DFT results

PBEsol gives intermetallic Co₂NiCu (I4/mmm) a lattice constant a of 3.431 Å, a lattice constant c of 7.224 Å, a density of 9.379 g/cm³ and a mean distance to the nearest neighbour of 2.426 Å. PBE predicts that Co₃NiSi₈ (cobalt nickel silicide) (R-3m) (-2% biaxial strain parallel to (10-10)) has a lattice constant a of 3.828 Å, a lattice constant c of 36.51 Å, a density of 5.046 g/cm³, a mean distance to the nearest neighbour of 2.279 Å, a shortest distance from Co to its first shell of neighbours of 2.252 Å and a longest distance from Co to its first shell of neighbours of 2.338 Å. PBEsol gives strontium titanium trioxide (P4mm) a lattice constant a of 3.888 Å, a lattice constant c of 3.903 Å, a density of 5.163 g/cm³, a mean distance to the nearest neighbour of 2.073 Å, a shortest distance from Sr to its first shell of neighbours of 2.708 Å and a longest distance from Sr to its first shell of neighbours of 2.802 Å. In experiments on SrTiO3 (Pm-3m), the density is 5.13 g/cm³ (synthetic). PBE predicts that Cu2MnGaSe4 (I-4) (+1.6% biaxial strain in the (001) plane) has a lattice constant a of 5.722 Å, a lattice constant c of 11.13 Å, a density of 5.174 g/cm³, a mean distance to the nearest neighbour of 2.442 Å, a shortest distance from Cu to its first shell of neighbours of 2.428 Å and a longest distance from Cu to its first shell of neighbours of 2.440 Å. PBEsol predicts that WSO6 (I4/mmm) (at 7.5 GPa) has a lattice constant a of 4.913 Å, a lattice constant c of 14.08 Å, a density of 6.096 g/cm³, a mean distance to the nearest neighbour of 1.656 Å and a mean distance from the S site to its 6 nearest neighbours of 1.623 Å. r2SCAN predicts that In₂GaAlS₆ (indium gallium aluminum sulfide) (P-6m2) (P = 1 GPa) has a lattice constant a of 3.939 Å, a lattice constant c of 15.38 Å, a density of 4.168 g/cm³, a mean distance to the nearest neighbour of 2.432 Å, a shortest distance from Al to its first shell of neighbours of 2.274 Å and a longest distance from Al to its first shell of neighbours of 2.450 Å. r²SCAN+rVV10 gives B6N5As (R32) a lattice constant a of 4.600 Å, a lattice constant c of 20.81 Å, a density of 2.740 g/cm³ and a mean distance to the nearest neighbour of 1.507 Å. PBEsol gives HgZnSeTe (P3m1) (+1.5% biaxial strain in the (11-20) plane) a lattice constant a of 4.343 Å, a lattice constant c of 7.166 Å, a density of 6.804 g/cm³, a mean distance to the nearest neighbour of 2.560 Å, a shortest distance from Zn to its first shell of neighbours of 2.458 Å and a longest distance from Zn to its first shell of neighbours of 2.656 Å. r2SCAN gives LaCuOTe (P4/nmm) a lattice constant a of 4.176 Å, a lattice constant c of 9.377 Å, a density of 7.029 g/cm³ and a mean distance to the nearest neighbour of 2.524 Å. Experiment gives it a = 4.181, c = 9.342 Å (Rietveld refinement of powder diffraction). rev-vdW-DF2 gives CuGe2SnO5 (P3m1) (-0.75% uniaxial strain along [1-100]) a lattice constant a of 3.159 Å, a lattice constant c of 15.25 Å, a density of 5.104 g/cm³, a mean distance to the nearest neighbour of 2.011 Å, a shortest distance from Sn to its first shell of neighbours of 2.090 Å and a longest distance from Sn to its first shell of neighbours of 2.117 Å. rev-vdW-DF2 predicts that ZrSnS2Se2 (P3m1) has a lattice constant a of 3.741 Å, a lattice constant c of 24.00 Å, a density of 4.934 g/cm³ and a mean distance to the nearest neighbour of 2.637 Å. PBEsol gives Cs2LiBiBr6 (Fm-3m) (+0.5% uniaxial strain along [111]) a lattice constant a of 11.06 Å, a density of 4.715 g/cm³, a mean distance to the nearest neighbour of 2.952 Å, a shortest distance from Cs to its first shell of neighbours of 3.904 Å, a longest distance from Cs to its first shell of neighbours of 3.922 Å and a mean transverse strain of -0.143 %. PBE predicts that Al₂In₃As₂Sb₃ (R3m) (-1% biaxial strain parallel to (0001)) has a lattice constant a of 4.399 Å, a lattice constant c of 54.85 Å, a density of 4.951 g/cm³, a mean distance to the nearest neighbour of 2.658 Å, a shortest distance from Al to its first shell of neighbours of 2.482 Å and a longest distance from Al to its first shell of neighbours of 2.693 Å. PBE+D3(BJ) predicts that tetragonal VPbO₃ (FM ordering) has a lattice constant a of 3.787 Å, a lattice constant c of 4.778 Å, a density of 7.417 g/cm³ and a mean distance to the nearest neighbour of 1.943 Å. In the lab, VPbO3 (tetragonal perovskite, P4mm) shows a = 3.804, c = 4.677 Å (neutron powder diffraction). PBEsol gives MnCoPdNi (Pmm2) (-1% biaxial strain in the (010) plane) a lattice constant a of 2.603 Å, a lattice constant b of 3.604 Å, a lattice constant c of 5.147 Å, a density of 9.595 g/cm³, a mean distance to the nearest neighbour of 2.452 Å and a shortest distance from Mn to its first shell of neighbours of 2.401 Å. PBEsol predicts that Mg₃Zn₅O₈ (magnesium zinc oxide) (P3m1) has a lattice constant a of 3.255 Å, a lattice constant c of 20.60 Å, a density of 4.635 g/cm³, a mean distance to the nearest neighbour of 1.970 Å, a shortest distance from O to its first shell of neighbours of 1.962 Å and a longest distance from O to its first shell of neighbours of 1.989 Å. PBE gives goethite (HFeO₂) (remark: not the ground state) a lattice constant a of 9.934 Å, a lattice constant b of 3.007 Å, a lattice constant c of 4.642 Å, a density of 4.255 g/cm³, a mean distance to the nearest neighbour of 1.409 Å and a shortest distance from O to its first shell of neighbours of 1.006 Å. Experimentally, HFeO2 (Pnma) has a = 9.913, b = 3.013, c = 4.58 Å (298 K, diffraction, on the paper's own axes) and a density of 4.37 g/cm³ (goethite, mineral specific gravity). r2SCAN predicts that CsLi₃S₂ (cesium lithium sulfide) (P-3m1) (+1% biaxial strain parallel to (0001)) has a lattice constant a of 5.999 Å, a density of 1.861 g/cm³, a mean distance to the nearest neighbour of 2.500 Å, a shortest distance from S to its first shell of neighbours of 2.226 Å and a longest distance from S to its first shell of neighbours of 2.226 Å. PBEsol predicts that an isolated sheet of In₂GaSe₃ (indium gallium selenide) (+0.5% uniaxial strain along the shortest lattice vector) has a lattice constant a of 3.928 Å, a lattice constant b of 20.33 Å, a mean distance to the nearest neighbour of 2.552 Å, a height between the outermost atoms of 5.512 Å, a shortest distance from Ga to its first shell of neighbours of 2.457 Å and a longest distance from Ga to its first shell of neighbours of 2.496 Å. rVV10 predicts that Al₂ZnP₂I₂ (R3m) (P = 4 GPa) has a lattice constant a of 3.852 Å, a lattice constant c of 80.60 Å, a density of 4.186 g/cm³, a mean distance to the nearest neighbour of 2.517 Å, a shortest distance from Al to its first shell of neighbours of 2.307 Å and a longest distance from Al to its first shell of neighbours of 2.911 Å. PBE gives Hf₃Nb₃C₅ (hafnium niobium carbide) (Cm) (-1% biaxial strain parallel to (100)) a lattice constant a of 5.627 Å, a lattice constant b of 9.553 Å, a lattice constant c of 5.537 Å, a density of 10.33 g/cm³, a mean distance to the nearest neighbour of 2.159 Å and a shortest distance from Nb to its first shell of neighbours of 2.104 Å. PBEsol gives CaCu5-type lanthanum pentanickel (-1.6% biaxial strain parallel to (0001)) a lattice constant a of 4.838 Å, a lattice constant c of 3.967 Å, a density of 8.930 g/cm³, a mean distance to the nearest neighbour of 2.484 Å, a shortest distance from Ni to its first shell of neighbours of 2.419 Å and a longest distance from Ni to its first shell of neighbours of 2.426 Å. Measurements on unstrained LaNi5 (CaCu5 type, P6/mmm) find a = 5.02, c = 3.96 Å and a density of 8.27 g/cm³ (calculated from unit cell). PBEsol predicts that Cu₄NF (P-43m) has a lattice constant a of 4.321 Å, a density of 5.912 g/cm³ and a mean distance to the nearest neighbour of 1.813 Å. r2SCAN predicts that SnGe₃ (tin germanide) (R3m) has a lattice constant a of 4.179 Å, a lattice constant c of 20.50 Å, a density of 5.408 g/cm³, a mean distance to the nearest neighbour of 2.510 Å, a shortest distance from Ge to its first shell of neighbours of 2.456 Å and a longest distance from Ge to its first shell of neighbours of 2.653 Å. PBEsol gives ZrTi₆N₇ (zirconium titanium nitride) (C2/m) (-1.5% biaxial strain parallel to (001)) a lattice constant a of 9.839 Å, a lattice constant b of 2.971 Å, a lattice constant c of 9.125 Å, a density of 5.957 g/cm³, a mean distance to the nearest neighbour of 2.082 Å and a shortest distance from Zr to its first shell of neighbours of 2.183 Å. PBEsol gives KMo₃S₃ (potassium molybdenum sulfide) (P6₃/m) (-1% biaxial strain parallel to (0001)) a lattice constant a of 8.640 Å, a lattice constant c of 4.399 Å, a density of 4.941 g/cm³, a mean distance to the nearest neighbour of 2.580 Å, a shortest distance from S to its first shell of neighbours of 2.457 Å and a longest distance from S to its first shell of neighbours of 2.563 Å. In experiments on unstrained KMo3S3 (P63/m), a = 8.82, c = 4.44 Å. PBE+D3(BJ) gives Bi₄Sb₂Te₅Se (P3m1) a lattice constant a of 4.346 Å, a lattice constant c of 23.55 Å, a density of 7.745 g/cm³ and a mean distance to the nearest neighbour of 3.038 Å. PBEsol gives hollandite-type Ru₄RbO₈ (+3.6% biaxial strain parallel to (001)) a lattice constant a of 10.22 Å, a lattice constant c of 3.088 Å, a density of 6.357 g/cm³, a mean distance to the nearest neighbour of 2.059 Å, a shortest distance from Ru to its first shell of neighbours of 1.948 Å and a longest distance from Ru to its first shell of neighbours of 2.040 Å. PBEsol predicts that copper monochloride (Fm-3m) has a lattice constant a of 5.016 Å, a density of 5.211 g/cm³, a mean distance to the nearest neighbour of 2.508 Å and a shortest distance from Cu to another atom of 2.508 Å. When CuCl (nantokite, F-43m) is measured, the density is 4.14 g/cm³ (measured specific gravity). PBEsol gives BaNb₃O₆ (barium niobium oxide) (R3m) a lattice constant a of 12.15 Å, a lattice constant c of 2.854 Å, a density of 6.996 g/cm³ and a mean distance to the nearest neighbour of 2.117 Å. In the lab, it shows a = 11.433, c = 3.495 Å (diffraction). PBE gives Pb₂TiSnO₆ (lead titanium tin oxide) (Pmm2) a lattice constant a of 4.023 Å, a lattice constant b of 7.982 Å, a lattice constant c of 4.311 Å, a density of 8.120 g/cm³, a mean distance to the nearest neighbour of 2.061 Å and a shortest distance from Pb to its first shell of neighbours of 2.516 Å. PBEsol gives bismuth nickel oxide (R3c) (+1.6% biaxial strain parallel to (0001)) a lattice constant a of 5.511 Å, a lattice constant c of 12.85 Å, a density of 9.307 g/cm³, a mean distance to the nearest neighbour of 2.038 Å, a shortest distance from Bi to its first shell of neighbours of 2.371 Å and a longest distance from Bi to its first shell of neighbours of 2.406 Å.